Computed values

crystal, space group, case, theory, remark, net magnetic moment μ [μ_B/atom], experimental value
Cs2BiVO4, C2, -, DFT-HSE06, -, 0.25, -
CrCdK2F7, Imma, -, DFT-r2SCAN, -, 0.27, -
ferric oxide, R-3c, +1% isotropic strain within the (10-10) plane, DFT-PBEsol, -, 0.40, unstrained Fe2O3 (γ (maghemite)): saturation moment per atom = 0.478 μB (0 K)
B2 CoFe, -, -, SCAN, -, 2.39, saturation moment per atom = 2.42 μB (magnetization)
Cu2SnF6, P-31m, -, DFT-PBEsol, -, 0.00, -
fct iron platinum, -, -, DFT-PBE, -, 1.60, net moment = 1.7 μB/atom
iron(II) oxide, I-4m2, -, WC, -, 0.00, -
SnCoMn, P63/mmc, -, DFT-PBE, -, 1.16, saturation moment per atom = 0.7 μB (Ni2In type)
Co3PtSi4, Amm2, +1.5% isotropic strain within the (010) plane, DFT-PBE, -, 0.20, -
antiperovskite InCo3N, -, "spin-polarized, FM", DFT (LDA), -, 0.46, -
TiVO4, Cmmm, -2.4% biaxial strain in the (100) plane, DFT-PBEsol, -, 0.17, -
Au2MnBa, P4/mmm, -0.5% isotropic strain within the (110) plane, DFT-PBEsol, -, 1.05, -
L12-ordered PtFe3, -, -, LAK, -, 2.35, saturation moment per atom = 2.15 μB
PtFeB2, I-4m2, -, DFT (LDA), -, 0.17, -
AlNiCoRu, F-43m, -, DFT-PBE, -, 0.52, -
CrMoAs4, P2, -, DFT-PBEsol, -, 0.00, -
GdNa3Br6, R3, +1.5% uniaxial deformation along [0001], HSEsol, -, 0.70, -
chromium diselenide, P-3m1, -, DFT (LDA), -, 0.73, -
Co2YLaO6, P-3m1, -, DFT-r2SCAN, not the ground state, 0.43, -
Mn2HgO4, Fddd, -, PBE+U, -, 0.00, -
monoclinic double perovskite NiSr2TeO6, -, fixed Sr2ZnTeO6 cell, DFT-PBE, -, 0.20, -
NiMnRbF6, Imma, -, PBE+U, -, 0.22, -
body-centered cubic cobalt, -, -, DFT-PBE, -, 1.79, saturation moment per atom = 1.41 μB (bcc)
Cr2OSeI2, Pmm2, -, rev-vdW-DF2, -, 1.00, -